LAK run on Zr2Sn2PtS10 in P-3m1 finished: calculated band gap = 1.05 eV
DFT (PBEsol) run on K2MgH4 in I4/mmm finished: low-frequency dielectric constant = 7.7
r2SCAN meta-GGA run on SnSTe in C2/m (remark: doubtful: it includes the strain energy of another functional's geometry) finished: formation enthalpy = -0.27 eV/atom
PET-OMAD-S (machine-learned potential) run on cadmium(II) oxide in R3m (remark: without LO-TO splitting) finished: top zone-centre optical mode = 438 cm^-1 [experimental value: CdO (rocksalt, Fm-3m): highest zone-centre phonon 262 cm⁻¹ (infrared measurements)]